When ErPt$_{2}$ [Fd$\bar{3}$m, cubic] is calculated with r²SCAN+D4, the cell volume per atom is 18.1 Å^3/atom. Experiment gives it a volume of 18.11 Å³/atom (diffraction).
We ran HSE on chalcopyrite AgAlS2 [I-42d] (on the r2SCAN structure) and found that its theoretical smallest direct band-gap energy E$_{g}$,dir is 3.16 eV. As measured, AgAlS2 (I-42d) has a band gap of 3.13 eV (chalcopyrite).
We ran PBE+U on Mn$_{2}$SiO$_{4}$ [Pnma, orthorhombic] and found that its v$_{L}$ is 6.64 km/s, its transverse sound velocity is 3.42 km/s and its Debye temperature (Θ$_{D}$) is 493 K. Experiment gives it a longitudinal speed of sound of 6.988 km/s (olivine, single crystal, 298 K, Hill average of single-crystal constants, resonance), a transverse speed of sound of 3.636 km/s (olivine, single crystal, 298 K, Hill average of single-crystal constants, resonance) and a Debye temperature of 535 K (300 K, from elastic constants).
When rock salt HfC is calculated with RPBE, the bulk elastic modulus is 225 GPa. When it is measured, the bulk modulus is 242 GPa (B1 NaCl, 298 K).
When CoSb3 [Im-3] (on the r2SCAN structure) is calculated with LC-ωPBE, the theoretical smallest direct band-gap energy E$_{g}$,dir is 4.53 eV. Experiment gives it a band gap of 0.23 eV (skutterudite).
We ran HSE on defect chalcopyrite CdIn2Te4 [I-4] and found that its cell volume per atom is 36.3 Å^3/atom. In experiments on it, the volume is 34.10 Å³/atom (diffraction).
When NdVO$_{4}$ [I4$_{1}$/amd, tetragonal] is calculated with PBE+U, the highest zone-centre mode frequency (LO/TO splitting included) is 916 cm^-1.
When brannerite-type MgV2O6 [C2/m] is calculated with SCAN, the a-axis lattice constant is 9.272 Å, the b-axis length is 3.442 Å, the unit cell dimension c is 6.717 Å and the unit-cell angle β is 112.28 deg. When it is measured, a = 9.296, b = 3.5, c = 6.741 Å (monoclinic brannerite-type, powder XRD, on the paper's own axes).
When Fe$_{2}$B$_{2}$O$_{5}$ [P$\bar{1}$, triclinic] is calculated with B3LYP, the theoretical smallest direct band-gap energy E$_{g}$,dir is 3.59 eV. As measured, it has a band gap of 3.6 eV (absorption edge from diffuse reflectance).
We ran r²SCANh on Sr$_{5}$Nb$_{4}$O$_{15}$ [P$\bar{3}$c1, trigonal] and found that its optical permittivity ε$_{opt}$ is 4.28.
We ran revPBE on ErSi [Cmcm, orthorhombic] and found that its E$_{form}$ is -0.80 eV per atom.
We ran PBE0 on α-MoSi2 [I4/mmm] and found that its a-axis lattice constant is 3.189 Å and its unit cell dimension c is 7.797 Å. Experiment gives MoSi2 (I4/mmm) a = 3.206, c = 7.848 Å (tetragonal).
We ran HSE06+D3 on Ti$_{2}$AlC MAX phase [P6$_{3}$/mmc, hexagonal] and found that its Debye temperature (Θ$_{D}$) is 809 K. In experiments on it, the Debye temperature is 741 K (211 MAX phase, from elastic constants).
We ran HSE on GdB6 [Pm-3m] and found that its cell volume per atom is 9.8 Å^3/atom. When it is measured, the volume is 9.93 Å³/atom (diffraction).
We ran r²SCAN on FeAl2O4 [Fd-3m] and found that its polycrystalline shear modulus G is 83.9 GPa, its orientation-averaged Young's modulus is 222 GPa, its polycrystalline Poisson's ratio ν is 0.322, its stiffness matrix element C11 is 277 GPa, its stiffness matrix element C12 is 174 GPa and its stiffness matrix element C13 is 174 GPa. Measurements on it find a shear modulus of 84 GPa (hercynite spinel), a Poisson's ratio of 0.324 (spinel, 298 K, Hill average from single-crystal constants, ultrasonic pulse), a C11 of 266 GPa (single crystal, MHz ultrasonics) and a C12 of 182.5 GPa (single crystal, MHz ultrasonics).
When AlB2-type MnB$_{2}$ [P6/mmm, hexagonal] is calculated with revPBE, the cell volume per atom is 7.8 Å^3/atom. In the lab, it shows a volume of 7.93 Å³/atom (diffraction).
We ran r²SCAN+rVV10 on Bi$_{4}$O$_{3}$(BO$_{3}$)$_{2}$ [P2$_{1}$/c, monoclinic] and found that its a-axis lattice constant is 11.080 Å, its b-axis length is 6.578 Å, its unit cell dimension c is 11.035 Å and its unit-cell angle β is 91.08 deg.
We ran HSE06, corrected for spin-orbit coupling on berthierite (FeSb$_{2}$S$_{4}$) and found that its theoretical E$_{gap}$ is 1.96 eV.
When Cr$_{5}$Ge$_{3}$ [I4/mcm, tetragonal] is calculated with BEEF-vdW (remark: in its own antiferromagnetic order), the total magnetic moment per atom is 0.00 μB/atom.
When B2 CsBr is calculated with PBE0, the E$_{form}$ is -1.92 eV per atom. Measurements on CsBr (Pm-3m) find a formation enthalpy of -405.8 kJ/mol (298.15 K, evaluated thermochemical data).
We ran OFR2 on orthorhombic FeSe$_{2}$ and found that its bulk elastic modulus is 134 GPa. In the lab, it shows a bulk modulus of 121.6 GPa (marcasite-type orthorhombic, single crystal, 300 K, single-crystal X-ray microdiffraction in diamond anvil cell).
We ran rVV10 on spinel Sn$_{3}$N$_{4}$ and found that its cell volume per atom is 13.9 Å^3/atom.
When jadarite (NaLiHSiB$_{3}$O$_{8}$) is calculated with BEEF-vdW, the stiffness matrix element C33 is 129 GPa, the stiffness matrix element C44 is 30.8 GPa and the stiffness matrix element C66 is 28.2 GPa.
When beta-LiGaO$_{2}$ is calculated with HSE06+D3, the polycrystalline shear modulus G is 51.8 GPa, the orientation-averaged Young's modulus is 133 GPa, the polycrystalline Poisson's ratio ν is 0.283, the stiffness matrix element C11 is 191 GPa, the stiffness matrix element C12 is 79.9 GPa and the stiffness matrix element C13 is 63.0 GPa.